Simulation summary

formula	space group	system	functional	calculated smallest direct gap [eV]	lab value
Mg6S4TeSe	P3	-3.6% biaxial strain in the (0001) plane	PBE0@PBE	4.177	-
Al5PAs4	I-4	-4.5% biaxial strain in the (001) plane, other dimensions held	HSE06@PBE	2.184	-
Zr2SrBaO6	Amm2, orthorhombic	-	PBE	3.522	-
TiBaO3	Pm-3m, cubic	in the SrTiO3 lattice	PBE	1.934	unstrained TiBaO3 (Pm-3m): band gap 3.41 eV (thermal gap from high-temperature equilibrium conductivity (above 600 C), conductivity minimum vs PO2)
CuPt-ordered In0.5Al0.5P	R3m, rhombohedral	-	HSE06@PBE	2.394	In0.5Al0.5P (alloy, F-43m): smallest direct gap 2.69 eV (film, 5 K)
AgInSeS	I212121	on the lattice of AgGaSeS	PBEsol+D3	0.304	-
NbTaLi2O6	C2, monoclinic	uniaxial strain ∥ [010]: +2%, transverse dimensions constant	PBE0@PBE	6.522	-
BiSb3Se2Te4	-	two-dimensional crystal	PBE+D3(BJ)	0.988	-